Compound  Symmetry  Case  Theory  Remark  Result  experiment
MgMnGe (magnesium manganese germanide)  P4/nmm  (001) surface, thickness t = 6.4 Å  PBEsol  -  total magnetic moment per atom 0.73 μB/atom  -
ScInN2 (scandium indium nitride)  P3m1  (11-20) surface, thickness t = 3.5 Å  PBE  -  conduction band minimum below the vacuum level 2.92 eV  -
MoWS3Se  -  ultrathin sheet  PBE  doubtful  conduction band minimum below the vacuum level 4.21 eV  -
Ti3CoNi4Si4  Pm  neutral Ni vacancy (site 2 of 4), 24-atom cell  PBEsol  -  average outward relaxation of the first-neighbor shell around the defect -0.027 Å; maximum change in position of a host atom 0.192 Å  -
Ti3CoPd2Ge3 (titanium cobalt palladium germanide)  Amm2  -  PBE  -  volume 15.2 Å^3/atom  -
SnOS  P213  N substituting for O, 1 in 16  PBE+D3(BJ)  -  net spin magnetic moment per cell 1.066 Bohr magnetons; highest spin magnetic moment among all atomic sites 0.464 Bohr magnetons  -
IrPtSi2 (iridium platinum silicide)  Pmc21  (010) surface, thickness t = 6.0 Å  PBEsol  -  surface formation energy 2.22 J/m2  -
HfZr2N3 (hafnium zirconium nitride)  Immm  (010) surface, thickness t = 4.5 Å  MACE-MPA-0 (machine-learned potential)  -  surface formation energy 1.36 J/m2  -
cubic aluminum monophosphide  -  (110) surface, thickness t = 11.6 Å  LDA  -  theoretical bandgap energy 1.16 eV  bulk AlP (F-43m): band gap = 2.45 eV (300 K, indirect absorption edge)
Y3Ti3Al2C2  Cmm2  In substituting for Al (12-fold site), 1 in 6  r2SCAN  -  substitution energy -0.34 eV  -
Nb4CN  P21/m  (010) surface, thickness t = 6.2 Å  PBEsol  -  surface formation energy 3.16 J/m2  -
InGaN2 (indium gallium nitride)  R3m  Pb_Ga center, 1 out of 7  PBE0  doubtful: the moment doesn't fit the electron count, so bands are partly filled on this k-mesh  theoretical maximum gap around the Fermi energy 0.299 eV; theoretical energy gap between occupied and unoccupied states 0.000 eV; net spin magnetic moment per cell 0.750 Bohr magnetons; highest spin magnetic moment among all atomic sites 0.146 Bohr magnetons  In0.5Ga0.5N (alloy, wurtzite, P63mc): band gap = 1.75 eV (film, 295 K, optical absorption)
MgCdZn2S4  R3m  Al substituting for Zn (site 1 of 2), 1 in 8  PBE+D3(BJ)  doubtful: it includes the strain energy of another functional's geometry  substitution energy 0.73 eV  -
Al3Sb2As  P3m1  Ge_Al center (next to 1 As and 3 Sb), 1 out of 12  PBE  -  cell parameter a 4.305 Å; lattice constant c 10.49 Å; mean distance between the dopant and its 4 nearest neighbours 2.676 Å; volume change per atom 0.786 %  -
boron nitride  P-6m2  ultrathin sheet, number of layers: 2  AM05  doubtful  conduction band minimum below the vacuum level 1.57 eV  BN (cubic, F-43m): electron affinity = -0.3 eV
SnSi2CGe2  P1  Bi substituting for Sn (next to 2 C and 2 Ge), 1 in 6  RPBE  doubtful: it includes the strain energy of another functional's geometry  substitution energy -0.02 eV  -
tetragonal γ-lithium aluminium oxide  -  -  PBE  -  average electron effective mass 0.48 m0  -
Nb2WCN2  Amm2  Sb substituting for Nb (next to 2 C and 4 N), 1 in 10  r2SCAN+SOC  doubtful: it includes the strain energy of another functional's geometry  substitution energy 5.74 eV  -
MgZnO2 (magnesium zinc oxide)  P3m1  (11-20) surface, thickness t = 9.9 Å  PBE  -  conduction band minimum below the vacuum level 3.67 eV  -
Hf3ZrSe8 (hafnium zirconium selenide)  P2/m  S_Se center (site 2 of 4), 1 out of 16  LDA  doubtful: it includes the strain energy of another functional's geometry  substitution energy -0.56 eV  -
In-Al compound In2Al5  R-3m  -  MACE-MPA-0 (machine-learned potential)  -  elastic modulus C44 13.44 GPa  -
ScPb2TaO6  Amm2  neutral O vacancy (next to 1 Pb, 1 Sc and 1 Ta), 30-atom cell, from the pure elements  MACE-MPA-0 (machine-learned potential)  -  formation energy 5.30 eV  -
GaAlAsSb  P3m1  -  PBE+D3  -  theoretical energy gap between occupied and unoccupied states 0.000 eV  -
GaAl3N4 (gallium aluminum nitride)  P-43m  C_N center, 1 out of 16  PBE  -  net spin magnetic moment per cell 1 Bohr magnetons; highest spin magnetic moment among all atomic sites 0.473 Bohr magnetons  -
Al2Cu  C2/m  (100) surface, 6.7 Å film  LDA (VWN)  -  D(E) averaged from about 0.2 eV below to about 0.2 eV above E_F 0.498 states/eV per atom  -
Li2TaNbO6  C2  -  PBEsol  -  mean nearest-neighbour (NN) distance of lithium for a coordination number of 4 2.067 Å  -
Nb3Se5S  Cm  -  rev-vdW-DF2  doubtful  D(E) averaged from about 0.4 eV below to about 0.4 eV above E_F 0.722 states/eV per atom  -
LaFe2Ge2  I4/mmm  (101) surface, 3.8 Å film  LDA  doubtful  D(E) averaged from about 0.2 eV below to about 0.2 eV above E_F 1.287 states/eV per atom  -
Hf2As2BrI  Pmm2  -  PBE+D3(BJ)  -  D(E) averaged from about 0.2 eV below to about 0.2 eV above E_F 0.096 states/eV per atom  -
palladium diselenide  Pa-3  -  PET-OMat-S (machine-learned potential)  -  volume 20.6 Å^3/atom  PdSe2 (Pbca): volume = 21.20 Å³/atom (diffraction)
SbAs  R3m  neutral As vacancy, 32-atom cell  LDA  -  D(E) averaged from about 0.4 eV below to about 0.4 eV above E_F 0.296 states/eV per atom  -
Ti-Ru-Ni-Al compound TiRuNiAl  P4mm  -  SevenNet-l3i5 (machine-learned potential)  -  volume 13.6 Å^3/atom  -